Within SOGGA, Cd2SnSiAs4 [I-4] is found to have a volume of 25.5 Å³/atom.

Within r²SCAN+D3(BJ), SrB2HfO6 [R-3c] (remark: doubtful: it includes the strain energy of another functional's geometry) is found to have a formation energy of -3.23 eV/atom.

Within BLYP, CuAuMg4 [I422] is found to have a density of states within about 0.2 eV of the Fermi level of 0.366 states/eV per atom.

NbTaHf [P3m1] was studied in HSE (remark: doubtful: it includes the strain energy of another functional's geometry), where its formation energy equals 0.10 eV/atom.

NiSi [Pmmn] was studied in BEEF-vdW, where its density of states within about 0.2 eV of the Fermi level equals 0.295 states/eV per atom and its mean Fermi velocity equals 5.767 10⁵ m/s.

Si3GeO8 [R-3] was studied in r²SCAN, where its formation energy equals -2.26 eV/atom.

Within GGA-PBEsol, Ba2Lu2Ag2SeS5 [Cm] is found to have an electron effective mass of 0.42 m_e.

Within PET-OMat-S+D3(BJ) (machine-learned potential), AlScAg2O4 [P-6m2] (2 + 2 superlattice) is found to have a volume of 12.4 Å³/atom.

Within GGA-PBEsol, AlNi2Y [P63/mmc] (on the lattice of ScNi2Al) is found to have a density of states within about 0.2 eV of the Fermi level of 0.557 states/eV per atom.

Within r²SCAN+D3(BJ)+SOC, Mo2C [Pnnm] is found to have a density of states within about 0.2 eV of the Fermi level of 0.542 states/eV per atom.

Within HSE, IrB2 [Pmmn] is found to have a volume of 9.4 Å³/atom.

Within BLYP, Al3RhCo2 [Cmmm] is found to have a formation energy of -0.74 eV/atom.

Within PET-OMat-S (machine-learned potential), BiGaS2 [P2/c] is found to have a shear modulus (Hill average) of 21.05 GPa, a Young's modulus (Hill average) of 57.00 GPa, a Poisson's ratio (Hill average) of 0.354, a longitudinal speed of sound in a polycrystal of 3.908 km/s, a transverse speed of sound in a polycrystal of 1.858 km/s and an elastic Debye temperature of 217.7 K.

Within GGA-PBEsol, AlFe8 [I4/mmm] is found to have an elastic constant C13 of 168.5 GPa, an elastic constant C33 of 326.1 GPa, an elastic constant C44 of 151.0 GPa, a largest spin moment on one atom of 2.138 μB, a Poisson's ratio (Hill average) of 0.283 and a longitudinal speed of sound in a polycrystal of 6.671 km/s.

Experimentally, KNO3 (Pnma) has a density of 2.1 g/cm³ (298 K). Within HSE, KNO3 [Pmmn] is found to have a density of 2.309 g/cm³, a mean distance to the nearest neighbour of 1.564 Å, a lattice constant a of 5.501 Å, a lattice constant b of 5.505 Å, a lattice constant c of 4.800 Å and a mean distance from the K site to its 16 nearest neighbours of 3.137 Å.

AgPdSc [P63/mmc] was studied in LDA, where its volume equals 16.6 Å³/atom.

Experiment gives Zr2N2S (P63/mmc) an optical gap of 2.9 eV (film, nanostructure, 99 nm, ellipsometry). Zr2N2S [P-3m1] was studied in r²SCAN (remark: doubtful: two programs disagree under PBEsol), where its calculated band gap equals 0.90 eV.

PtAuSn4 [P4/mmm] was studied in r²SCAN, where its resistivity at 300 K equals 21.9 μΩ cm.

Ag2SiS3 [Cc] (at 4 GPa) was studied in r²SCANh, where its calculated band gap equals 2.70 eV.

MoSrBa2O6 [Fm-3m] was studied in WC, where its formation energy equals -2.66 eV/atom.

Within PET-OMat-S (machine-learned potential), Tl2MgSiSe4 [I-42m] is found to have a formation energy of -0.67 eV/atom.

Within r²SCAN, PdV4 [I4/mmm] (remark: without LO-TO splitting) is found to have a highest zone-center phonon of 312 cm-1.

Au3ZnAl2 [P4/mmm] was studied in r²SCAN+rVV10, where its volume equals 15.7 Å³/atom.

K2TeI6 [Fm-3m] was studied in HSE, where its volume equals 45.0 Å³/atom.